GGA-PBE gives the (11-20) face of GaInAsBi [R3m, #160] (4.5 Å film) a surface energy of 0.28 J/m².

GGA-PBE gives the (110) face of β-Lu$_{2}$Si$_{2}$O$_{7}$ (10.6 Å film) an ionization potential of 6.63 eV.

PBE+D3(BJ) predicts that a sheet of 24H-CdI2 [P3m1] (3 layers) has a hole mass (harmonic mean over directions) of 0.608 m_e.

DFT-LDA predicts that the (110) face of rock-salt ZrC (6.6 Å film) has a work function of 3.35 eV. Experiment gives ZrC (Fm-3m) a work function of 3.8 eV.

GGA-PBEsol predicts that Sr$_{3}$AsCl$_{3}$ [Pm-3m, #221] has a lattice constant a of 6.016 Å.

GFN1-xTB (tight binding) predicts that CuAu-ordered InGaP$_{2}$ has a shear modulus (Hill average) of 32.53 GPa, a Young's modulus (Hill average) of 84.91 GPa, an energy of mixing from InP and GaP in the F-43m structure of -126 meV/atom, a Poisson's ratio (Hill average) of 0.305, a longitudinal speed of sound in a polycrystal of 5.223 km/s and a transverse speed of sound in a polycrystal of 2.767 km/s.

DFT-LDA gives alpha-cristobalite SiO2 [P41212] a volume of 14.1 Å³ per atom. Experimentally, it has a volume of 14.36 Å³/atom (301 K, diffraction).

r²SCAN predicts that a substitutional In impurity at the Si site ($\mathrm{In_{Si}}$) (next to 1 Ge, 4 Si and 5 W) in W$_{3}$GeSi$_{5}$ [Fmm2, #42] (6.67% In) (remark: doubtful) has a density of states within about 0.4 eV of the Fermi level of 0.167 states/eV per atom.

HSE06@PBE gives the (100) face of Ba$_{2}$CaB$_{2}$O$_{6}$ [C2/m, #12] (4.2 Å film) an ionization potential of 4.92 eV.

GGA-PBEsol gives N substituting for O (next to 3 Si) in SnSi3O8 [C2/m] (12.5% N) a net spin moment of the cell of 1 μB and a largest spin moment on one atom of 0.308 μB.

GGA-PBE predicts that the (010) face of BaPd$_{2}$SbBi [Pmm2, #25] (12.2 Å film) has a density of states within about 0.2 eV of the Fermi level of 0.560 states/eV per atom.

DFT-LDA gives Rb$_{4}$CaCd$_{3}$Cl$_{12}$ [Im-3m, #229] a density of 3.537 g/cm³, a mean distance to the nearest neighbour of 2.758 Å, a lattice constant a of 10.24 Å, a mean distance from Ca to its 6 nearest neighbours of 2.598 Å and a mean distance from Cd to its 6 nearest neighbours of 2.548 Å.

GGA-PBE gives BaSrHfTiO$_{6}$ [Pmmm, #47] a density of 6.689 g/cm³, a mean distance to the nearest neighbour of 2.182 Å, a lattice constant a of 4.098 Å, a lattice constant b of 5.757 Å, a lattice constant c of 5.759 Å and a mean distance from Ti to its 5 nearest neighbours of 1.997 Å.

GGA-PBEsol predicts that SnSi$_{2}$Ge [P3m1, #156] has a highest zone-centre vibration of the computed cell of 379.9 cm⁻¹ and an energy of mixing from SnSi3 and SnGe3 in the P3m1 structure of 19.36 meV/atom.

PET-OMat-S (machine-learned potential) predicts that Zr2Si3Ge [C2] has a volume of 17.2 Å³ per atom.

DFT-LDA gives the (11-20) surface of InAlSb2 [P3m1] (6.7 Å film) (remark: doubtful: it includes the strain energy of another functional's geometry) a surface energy of 0.56 J/m².

PET-MAD-S 1.6 (machine-learned potential) gives a substitutional Pb impurity at the Nb site ($\mathrm{Pb_{Nb}}$) in NbMoN$_{2}$ [P6$_{3}$/mmc, #194] (1 in 8) a substitution energy of 5.10 eV.

r2SCAN+rVV10 gives an isolated sheet of W$_{2}$S$_{3}$Se [Pm, #6] (1 layer) an electron affinity of 3.85 eV.

GGA-PBE predicts that NaMnAs [P4/nmm, #129] has a largest spin moment on one atom of 3.428 μB. Experimentally, NaMnAs (P4/nmm) has an ordered moment of 4.01 μB (powder, for Mn, 14 K, neutron diffraction).

DFT-LDA gives CsRbMnF$_{6}$ [F-43m, #216] a largest spin moment on one atom of 2.838 μB.

GGA-PBE gives AgBiS [Pnma, #62] a volume of 29.3 Å³ per atom.

GGA-PBE gives NbTiO$_{4}$ [I-4m2, #119] a net moment of 0.09 μB per atom.

GGA-PBEsol predicts that Ca$_{3}$Ag$_{3}$SbP$_{2}$ [P-62m, #189] has an elastic constant C44 of 41.17 GPa, a highest zone-centre vibration of the computed cell of 259.2 cm⁻¹, a Poisson's ratio (Hill average) of 0.257, a longitudinal speed of sound in a polycrystal of 4.708 km/s, a transverse speed of sound in a polycrystal of 2.691 km/s and an elastic Debye temperature of 323.9 K.

PET-OMat-S+D3(BJ) (machine-learned potential) predicts that Pb substituting for Al (next to 3 As and 1 P) in Al2PAs [R3m] (under +0.5% of biaxial strain in the (0001) plane ({111} on the underlying cubic axes), 1 in 14) has a substitution energy of 1.92 eV.